We ran B3LYP on chalcopyrite AlCuSe2 and found that its lattice constant a is 5.725 Å and its lattice constant c is 11.184 Å. Experimentally, it has a = 5.617, c = 10.92 Å (chalcopyrite, 298 K).
When orthorhombic ZrCuRbSe3 (No. 63) is calculated with DFT (PBEsol), the lattice constant a is 3.853 Å, the lattice constant b is 15.181 Å and the lattice constant c is 10.080 Å. In the lab, it shows a = 3.895 Å (single crystal, 293 K, single-crystal X-ray diffraction, on the paper's own axes).
When tetragonal ZnF2 is calculated with rVV10, the lattice constant a is 4.766 Å and the lattice constant c is 3.189 Å. Measurements on it find a = 4.703, c = 3.134 Å (296 K).
We ran optB88-vdW on orthorhombic Rb4GeP4Se12 (No. 29) and found that its lattice constant a is 14.214 Å, its lattice constant b is 7.271 Å and its lattice constant c is 24.440 Å. When Rb4GeP4Se12 (Pca21) is measured, a = 14.188, b = 7.357, c = 24.291 Å (293 K, diffraction, on the paper's own axes).
When tetragonal AgTlTe2 (No. 119) is calculated with DFT (PBE), the lattice constant a is 3.570 Å and the lattice constant c is 18.983 Å. When it is measured, a = 3.92, c = 15.22 Å (diffraction).
We ran DFT (PBE) on Nd3Te4 (I-43d) and found that its lattice constant a is 9.544 Å. In experiments on it, a = 9.43 Å (Th3P4 type).
When cotunnite-type PbBr2 (Pnma) is calculated with r²SCAN+D3, the lattice constant a is 8.043 Å, the lattice constant b is 4.728 Å and the lattice constant c is 9.631 Å. As measured, it has a = 8.059, b = 4.732, c = 9.54 Å (diffraction, on the paper's own axes).
We ran RPBE on ThO2 (Fm-3m) and found that its lattice constant a is 5.650 Å. In experiments on it, a = 5.595 Å (fcc).
We ran revPBE+D3 on tetragonal AuLaSb2 (No. 129) and found that its lattice constant a is 4.408 Å and its lattice constant c is 10.215 Å. When it is measured, a = 4.436, c = 10.432 Å (diffraction).
When V (Im-3m) is calculated with PBE+D3, the lattice constant a is 2.951 Å. When V (Im-3m) is measured, a = 3.027 Å (polycrystal, grazing-incidence X-ray diffraction).
When orthorhombic NiCeC2 (No. 38) is calculated with vdW-DF2, the lattice constant a is 3.975 Å, the lattice constant b is 4.628 Å and the lattice constant c is 6.302 Å. Experiment gives it a = 3.876, b = 4.548, c = 6.161 Å (orthorhombic NiCeC2 type, 300 K, neutron powder diffraction, on the paper's own axes).
When Li3N (P6/mmm) is calculated with DFT (PBEsol), the lattice constant a is 3.607 Å and the lattice constant c is 3.844 Å. Measurements on it find a = 3.648, c = 3.875 Å (α).
We ran r²SCAN+D4 on B31 NiSi and found that its lattice constant a is 5.088 Å, its lattice constant b is 3.344 Å and its lattice constant c is 5.534 Å. Measurements on it find a = 5.18, b = 3.34, c = 5.62 Å (diffraction, on the paper's own axes).
When hexagonal RbScSe2O6 (No. 186) is calculated with vdW-DF3-opt2, the lattice constant a is 5.652 Å and the lattice constant c is 11.782 Å. When it is measured, a = 5.593, c = 12.233 Å (298 K, diffraction).
When orthorhombic Ga2SrS4 (No. 70) is calculated with DFT (PBEsol), the lattice constant a is 12.143 Å, the lattice constant b is 20.375 Å and the lattice constant c is 20.751 Å. As measured, it has a = 12.222, b = 20.501, c = 20.843 Å (orthorhombic layered, single crystal, 293 K, Fddd setting, single-crystal XRD, on the paper's own axes).
We ran PBE0 on orthorhombic YF3 and found that its lattice constant a is 6.257 Å, its lattice constant b is 6.872 Å and its lattice constant c is 4.558 Å. Experimentally, it has a = 6.367, b = 6.858, c = 4.393 Å (orthorhombic beta-YF3 type, 293 K, Pnma setting, X-ray diffraction, on the paper's own axes).